Computed values

Within PET-MAD-S 1.6+D3(BJ) (machine-learned potential), ZrSnS$_2$Se$_2$ (P3m1, trigonal) (+2.4% biaxial strain in the (0001) plane) is found to have a volume of 25.1 Å³/atom.

BaLaTi$_2$O$_6$ (P4/mmm, tetragonal) was studied in HSE, where its density of states within about 0.2 eV of the Fermi level equals 0.161 states/eV per atom.

Within rev-vdW-DF2, Mo$_2$Re$_2$S$_7$Se (P3m1, trigonal) is found to have a volume of 17.9 Å³/atom.

Within r²SCAN, MgHg$_5$Te$_6$ (P3m1, trigonal) (+0.5% uniaxial strain along [11-20]) is found to have a volume of 35.4 Å³/atom.

Hf$_5$Zr$_3$N$_8$ (P2/m, monoclinic) (-1.5% biaxial strain in the (001) plane) was studied in r²SCAN, where its lattice constant a equals 5.490 Å, its lattice constant b equals 3.158 Å, its lattice constant c equals 10.78 Å, its density equals 11.53 g/cm³, its mean distance to the nearest neighbour equals 2.235 Å and its shortest distance from Hf to its first shell of neighbours equals 2.218 Å.

RuIr$_4$Ni$_5$ (P3m1, trigonal) was studied in HSE, where its density of states within about 0.2 eV of the Fermi level equals 0.437 states/eV per atom, its spin polarisation near the Fermi level equals -6.61 % and its largest spin moment on one atom equals 1.243 μB.

CsCl-type CuZr was studied in LDA, where its density of states within about 0.2 eV of the Fermi level equals 1.377 states/eV per atom and its mean Fermi velocity equals 3.012 10⁵ m/s.

MnFeHfSn2 (I-4m2) was studied in GGA-PBEsol, where its density of states within about 0.2 eV of the Fermi level equals 0.600 states/eV per atom, its spin polarisation near the Fermi level equals 7.30 %, its largest spin moment on one atom equals 2.951 μB, its orbital moment of the most magnetic element equals 0.020 μB, its elastic constant C11 equals 111.1 GPa and its elastic constant C12 equals 125.8 GPa.

Within rev-vdW-DF2, TaReTe$_4$ (Amm2, orthorhombic) is found to have a density of states within about 0.4 eV of the Fermi level of 0.702 states/eV per atom and an energy relative to the Pmmn order of 118.8 meV/atom.

SrPdCuAsSb (P4/nmm, tetragonal) was studied in MACE-MPA-0 (machine-learned potential), where its shear modulus (Hill average) equals 22.81 GPa, its Young's modulus (Hill average) equals 61.03 GPa, its elastic constant C11 equals 88.78 GPa, its elastic constant C12 equals 40.68 GPa, its elastic constant C13 equals 51.55 GPa and its elastic constant C33 equals 103.2 GPa.

Within HSE, silver antimony sulfide (Pnma, orthorhombic) (+0.5% biaxial strain in the (010) plane) is found to have a volume of 24.1 Å³/atom. In experiments on unstrained AgSbS2 (C2/c), the volume is 23.17 Å³/atom (diffraction).

Within WC, Eu2ZnH6 (P-3m1) is found to have a density of states within about 0.2 eV of the Fermi level of 0.092 states/eV per atom, a spin polarisation near the Fermi level of 82.37 % and a largest spin moment on one atom of 6.759 μB.

HfRh5 (Cmmm) (+1% biaxial strain in the (001) plane, other dimensions held) was studied in HSE12s, where its density of states within about 0.2 eV of the Fermi level equals 0.692 states/eV per atom, its energy relative to the unstrained cell equals 5.161 meV/atom and its mean in-plane stress, positive in tension equals 5.516 GPa.

TaSn$_2$ (Fddd, orthorhombic) was studied in r2SCAN+D3(BJ)-ATM, where its energy of formation equals -0.02 eV/atom.

Ba$_4$Pt$_2$AuZn (P-6m2, hexagonal) was studied in HSE (remark: doubtful: the average over energy may be far from the value at the Fermi level itself, and can even change the other way), where its density of states within about 0.2 eV of the Fermi level equals 0.591 states/eV per atom.

Within WC, MgZrCo$_2$ (Fm-3m, cubic) is found to have a density of states within about 0.2 eV of the Fermi level of 0.419 states/eV per atom and a mean Fermi velocity of 3.422 10⁵ m/s.

potassium oxopentachloromolybdate(V) (I4mm, tetragonal) (-3% uniaxial strain along [100], other dimensions held) was studied in HSE, where its computed band gap equals 2.50 eV.

Within HSE, Fr$_9$Bi$_2$Sb (Immm, orthorhombic) (-0.75% biaxial strain in the (010) plane) is found to have a longest distance from Fr to its first shell of neighbours of 4.984 Å and a strain normal to the (010) plane of 1.202 %.

Within HSE, Zr$_3$NbMg$_2$C$_2$ (P-6m2, hexagonal) (remark: doubtful: it includes the strain energy of another functional's geometry) is found to have an energy of formation of -0.51 eV/atom.

Co$_3$Pd (P6$_3$/mmc, hexagonal) (spins ferromagnetic) was studied in v2-sregTM, where its density of states within about 0.2 eV of the Fermi level equals 0.591 states/eV per atom, its spin polarisation near the Fermi level equals -53.40 % and its largest spin moment on one atom equals 1.876 μB.

Na$_9$NTe$_3$ (Pm-3m, cubic) was studied in GGA-PBEsol, where its computed smallest direct gap equals 0.743 eV.

Within HSE06@PBE, AlGa$_3$P$_2$As$_2$ (Cm, monoclinic) is found to have a computed smallest direct gap of 2.056 eV.

BaMoSe3 (Pm-3m) was studied in GGA-PBEsol, where its lattice constant a equals 4.979 Å, its density equals 6.325 g/cm³ and its mean distance to the nearest neighbour equals 2.696 Å.

Zr$_2$Te (Cmcm, orthorhombic) (+3% biaxial strain in the (010) plane) was studied in optB88-vdW, where its density of states within about 0.2 eV of the Fermi level equals 0.779 states/eV per atom.

Within HSE, CrVO4-type gallium phosphate (remark: doubtful: it includes the strain energy of another functional's geometry) is found to have an energy of formation of -2.24 eV/atom. Measurements on GaPO4 (trigonal, P3121) find a formation enthalpy of -1413 kJ/mol.

Ti$_3$Sn (Pmmn, orthorhombic) (+1% uniaxial strain along [001]) was studied in GGA-PBEsol, where its volume equals 17.4 Å³/atom.

Within r²SCAN, InGaPAs (Pmm2, orthorhombic) (+0.8% biaxial strain in the (001) plane) is found to have a hole mass (harmonic mean over directions) of 0.132 m_e, an energy relative to the unstrained cell of 0.949 meV/atom and a mean in-plane stress, positive in tension of 0.821 GPa.

Within LDA, Ni$_3$CdAl$_2$ (P4/mmm, tetragonal) is found to have a density of states within about 0.2 eV of the Fermi level of 0.464 states/eV per atom.

mercurous azide (P2$_1$/c, monoclinic) was studied in HSE06+D3, where its computed smallest direct gap equals 3.626 eV.

FeCo$_8$ (I4/mmm, tetragonal) (-1% uniaxial strain along [110]) was studied in HSE, where its net moment equals 1.98 μB/atom.

CaPb2Zr3O9 (Cmmm) (at 4.5 GPa) was studied in HSE, where its computed band gap equals 4.19 eV.

krypton difluoride (P4$_2$/mnm, tetragonal) (at 4 GPa) was studied in HSE06+D3(BJ), where its volume equals 17.2 Å³/atom.